Calculated properties

Crystal, Space group, Functional, V/N [Å³ per atom], measured
Ta2C, Pbcn, SevenNet-l3i5 (machine-learned potential), 14.1, "Ta2C (P-3m1): volume = 13.77 Å³/atom (293 K, diffraction)"